DFT results

When CuO2Sc (R-3m) is measured, the optical gap is 3.88 eV (3-layer polytype, powder, UV-vis absorption spectra). rhombohedral CuO<sub>2</sub>Sc was studied in HSE06, where its calculated E<sub>g</sub> (direct) equals 3.713 eV, its G<sub>Hill</sub> equals 48.94 GPa, its VRH Young's modulus equals 132.1 GPa, its elastic modulus C<sub>11</sub> equals 226.2 GPa, its elastic modulus C<sub>12</sub> equals 70.69 GPa and its elastic modulus C<sub>13</sub> equals 97.38 GPa. Within OFR2, Cr3Si-type Nb<sub>3</sub>Si (-2.25% biaxial strain in the (001) plane) (remark: doubtful) is found to have a strain-induced change in total energy of 18.25 meV per atom.